First-principles data

Sr₂LiNS (P4/mmm) by DFT (PBEsol) -> E_form -1.19 eV per atom
NiGe (P213) by HSE06 hybrid DFT -> average volume per atom 12.7 Å3/atom [experimental value: NiGe (Pnma): volume = 13.40 Å³/atom (diffraction)]
YScAl6 (P-6m2) by HISS+SOC -> density of states within about 0.2 eV of the Fermi energy 0.277 states/eV per atom
BaSBr (Immm) by MS2 (remark: doubtful: it includes the strain energy of another functional's geometry) -> E_form -2.02 eV per atom
YCo3B2 (P6/mmm), at 20 GPa by HSE06 hybrid DFT -> average volume per atom 9.7 Å3/atom [experimental value: YCo3B2 (P6/mmm) at ambient pressure: volume = 11.18 Å³/atom (diffraction)]
1T-niobium(IV) selenide (P3̄m1), +1.5% uniaxial strain along [1-100] by optPBE-vdW -> density of states within about 0.2 eV of the Fermi energy 0.659 states/eV per atom, average Fermi velocity 4.095 10⁵ m/s, E(ε) − E(0) 1.454 meV/atom, uniaxial stress (tension positive) 1.437 GPa
RbO2Cl (Cmcm), on the lattice of KO2Cl by r2SCAN+D4 (remark: without LO-TO splitting) -> highest phonon wavenumber at q = 0 (without LO–TO splitting) 839 1/cm
infinite-layer NiLaO₂ by LDA+U (remark: doubtful) -> average volume per atom 12.6 Å3/atom
ilmenite cadmium metastannate (R3̄), -2.4% biaxial strain in the (10-10) plane by DFT (PBEsol) (remark: doubtful) -> average electronic part of the relative permittivity 4.961, n_∞ (orientational average) 2.227
CrC (Cmcm) by DFT (PBEsol) -> density of states within about 0.2 eV of the Fermi energy 0.575 states/eV per atom, average Fermi velocity 3.656 10⁵ m/s
Ni₂PtFe (P4/mmm) by EAM (force field) -> lowest Γ-point phonon frequency excluding acoustic modes (imaginary reported as negative) 149.2 1/cm
Cl (elemental chlorine) (Cmce), at 2 GPa by r2SCAN+D3(BJ) -> calculated energy band gap 2.56 eV
FrCs2I3F6 (C2/m) by DFT (PBEsol) (remark: without LO-TO splitting) -> highest phonon wavenumber at q = 0 (without LO–TO splitting) 447 1/cm
cubic HfCaF₆ by GLLB-SC -> calculated energy band gap 12.41 eV
AgZn₃Ca₆Ba₂ (I4mm) by r2SCAN meta-GGA -> E_form -0.15 eV per atom
CdTi2C (R3m) by HSE12 -> lowest Γ-point phonon frequency excluding acoustic modes (imaginary reported as negative) 85.23 1/cm